Computed values

Calculations on In₄PAsSb₂ (space group P-42m, #111) with HSE06 yield a computed minimum direct band gap of 0.197 eV.
With DD-r2SCANH, we obtain for Al₂SrO₄ (space group C2, #5) (biaxially strained by +0.75% in the (010) plane) a computed minimum direct band gap of 8.066 eV. When unstrained Al2SrO4 (P21) is measured, the band gap is 6.5 eV.
With B3PW91, we obtain for InSbV₂O₈ (space group P2, #3) (in the BiSbV₂O₈ lattice) a computed minimum direct band gap of 4.030 eV.
With HSE06, we obtain for Zn₂Hg₂CdSe₅ (space group I-4m2, #119) (+2% biaxial (001) strain at constant perpendicular cell length) a computed minimum direct band gap of 0.871 eV.
With TASK, we obtain for Lu₂O₃ (space group R-3, #148) a computed minimum direct band gap of 6.159 eV. As measured, Lu2O3 (Ia-3) has a band gap of 5.5 eV.
With TPSSh, we obtain for Zn₃SeTe₂ (space group Pmm2, #25) a computed minimum direct band gap of 1.688 eV.
Calculations on Mg2Zn2STe3 (space group Pmm2) with PBEsol0+SOC yield a computed minimum direct band gap of 2.531 eV.
Calculations on AlAgTe₂ (space group P-4m2, #115) with HSE06 yield a computed minimum direct band gap of 1.433 eV. When AlAgTe2 (I-42d) is measured, the band gap is 2.3 eV.
Calculations on Al₂Ca₃Te₆ (space group R3, #146) with HSE12s yield a computed minimum direct band gap of 1.440 eV.
Calculations on Na2CdZn3AlGaO8 (space group P1) with HSE06 yield a computed minimum direct band gap of 3.499 eV.
With HSEsol, we obtain for HfIn₂MgO₆ (space group R3, #146) (-4.5% [11-20] uniaxial strain, lateral dimensions fixed) a computed minimum direct band gap of 4.354 eV.
With LDA, we obtain for ordered Mg₀.₄Cd₀.₆Te (space group R3m, #160) a computed minimum direct band gap of 0.966 eV. In experiments on Mg0.4Cd0.6Te (alloy, F-43m), the band gap is 2.35 eV (film, 5 K).
Calculations on cubic GaN (+2.25% [111] uniaxial strain, lateral dimensions fixed) with HSE06 yield a computed minimum direct band gap of 2.776 eV. When unstrained GaN (zincblende, F-43m) is measured, the band gap is 3.3 eV (0 K, direct).
With evGW0@r2SCAN, we obtain for InKCl₃ (space group R3, #146) (biaxially strained by +0.5% in the (0001) plane) a computed minimum direct band gap of 4.959 eV.
Calculations on BiZn₃Ca₃Sb₂H₃ (space group R3, #146) with DD-RSH-CAM yield a computed minimum direct band gap of 2.092 eV.
Calculations on ordered SnS₀.₅Se₀.₅ (space group R-3m, #166) with PBEsol (remark: doubtful: the gap is so narrow that the bands may be crossed or inverted) yield a computed minimum direct band gap of 0.018 eV.